MS-PBEl predicts that LaAuO₃ (R3̄c) (on the lattice of LaCuO3) has a calculated energy band gap of 0.00 eV.
r2SCAN50 gives AlSbF6 (C2/m) a calculated energy band gap of 8.94 eV.
DFT-HSE06 predicts that Mg₂YSi₂ (P4/mmm) (+1.6% biaxial strain in the (001) plane) has a calculated energy band gap of 0.00 eV.
HLE17 predicts that In₂Ga₂PAs₃ (R3m) (at 1 GPa) (remark: doubtful: the gap is so narrow that the bands may be crossed or inverted) has a calculated energy band gap of 0.06 eV.
LDA (VWN) predicts that wurtzite GaN (P63mc) has a calculated energy band gap of 1.91 eV. Experiment gives it a band gap of 3.4 eV (wurtzite, at Γ).
DFT-HSE06 predicts that Cd₃Zn₂Se₂S₂Te (Imm2) has a calculated energy band gap of 1.37 eV.
GLLB-SC predicts that θ-Al2O3 (C2/m) (at 4.5 GPa) has a calculated energy band gap of 8.35 eV. Experimentally, Al2O3 (θ, C2/m) at ambient pressure has a band gap of 7.4 eV.
HSE06+D3 gives NOClF4 (I4cm) (at 4.5 GPa) a calculated energy band gap of 3.98 eV.
DFT (LDA) gives Ba6S5Te (C2/m) a calculated energy band gap of 1.75 eV.
DFT-HSE06 gives CdTe (+4.5% shear strain between [001] and [110]) a calculated energy band gap of 1.38 eV. Experiment gives unstrained CdTe (F-43m) a band gap of 1.5 eV (single crystal, 300 K, photoacoustic absorption edge).
optB86b-vdW predicts that SrNbP₂O₈ (C2/m) (remark: doubtful: a missing or small moment may come from starting with too little spin, or none) has a calculated energy band gap of 0.00 eV.
HSE12s gives CdZn₄SSe₄ (R3m) a calculated energy band gap of 1.98 eV.